First-principles data

Calculations on Na3Mo4O12 [R-3] with r²SCAN+U yield a volume of 14.3 Å³ per atom. With r²SCAN+rVV10, we obtain for Cs3Ga3C16 [P6/mmm] a volume of 17.4 Å³ per atom. Calculations on CuSiO3 [Pmma] with r²SCAN+U+rVV10 yield a calculated least direct gap of 2.61 eV. Experimentally, CuSiO3 (dehydrated dioptase, R-3) has a band gap of 3.52 eV (powder, 300 K, UV-VIS reflectance). Calculations on Pd8Zr33N30 [I4/mmm] with r2SCAN meta-GGA yield a formation energy of -1.72 eV per atom. With r²SCAN+rVV10, we obtain for Hg9Cd9Zn2Te4S16 [P2] a density of 6.30 g/cm³, an energy above competing phases of 37 meV/atom and a cohesive energy of 2.54 eV/atom. With r²SCAN+U, we obtain for FeCrO3 [R32] a magnetic moment of 0.00 μB per atom. With HSE06 hybrid DFT, we obtain for BaLa6O4(PO4)4 [P-1] a static dielectric constant of 15.2. With r²SCAN+U, we obtain for CuFeGe2O6 [C2/c] a magnetic moment of 0.00 μB per atom. With r²SCAN+rVV10, we obtain for ZnSnP2 [P-3m1] a surface energy of the lowest termination of the easiest face of 0.21 J/m² and a work function of the lowest termination of the easiest face of 5.99 eV. Calculations on Zn22Be3S24 [P1] with HSE06 hybrid DFT yield a calculated band gap of 2.90 eV. With r²SCANh, we obtain for Ba24SbN7F24 [Cm] a formation energy of -2.88 eV per atom. With r²SCAN+rVV10, we obtain for NaTeOF5 [P-1] a shear modulus of 11 GPa and a Young's modulus of 26 GPa. Calculations on the (10-10) surface plane of Ag3O [P-31m] with r2SCAN meta-GGA yield a surface energy of 0.86 J/m². With r²SCAN+rVV10, we obtain for MgZnBe2Te4 [P21] a density of 4.88 g/cm³, an energy above competing phases of 30 meV/atom and a cohesive energy of 3.25 eV/atom. With HSE06 hybrid DFT, we obtain for CuBF4 [I-4] a calculated least direct gap of 3.78 eV, a density of 2.55 g/cm³ and an energy above competing phases of 43 meV/atom. Calculations on the (112) surface of Ag2ZnSnTe2S2 [Fmm2] with r²SCAN+rVV10 yield a surface energy of 0.44 J/m². With r2SCAN meta-GGA, we obtain for Mn6Fe4Ge5Si [Amm2] a magnetic moment of 1.79 μB per atom. With HSE06 hybrid DFT, we obtain for defect chalcopyrite ZnAl2Te4 a magnetic moment of 0.00 μB per atom. With r2SCAN meta-GGA, we obtain for chalcopyrite BeGeAs2 a density of 4.86 g/cm³, an energy above competing phases of -66 meV/atom and a cohesive energy of 3.60 eV/atom. Calculations on Li3CuF6 [R-3] with r²SCAN+U yield a volume of 10.0 Å³ per atom. Calculations on the (150) surface plane of Hf12N13 [I4/m] with r2SCAN meta-GGA yield a work function of 2.11 eV. With HSE06 hybrid DFT, we obtain for LiAsTeO6 [P42nm] a calculated least direct gap of 2.74 eV and a calculated band gap with spin-orbit coupling of 2.74 eV. Calculations on BaSc2Se4 [Pnma] with r²SCAN+rVV10 yield a shear modulus of 36 GPa and a Young's modulus of 90 GPa. With r²SCAN+rVV10, we obtain for the (100) surface plane of HgZnSi2As4 [I-4] an ionization energy of 5.07 eV.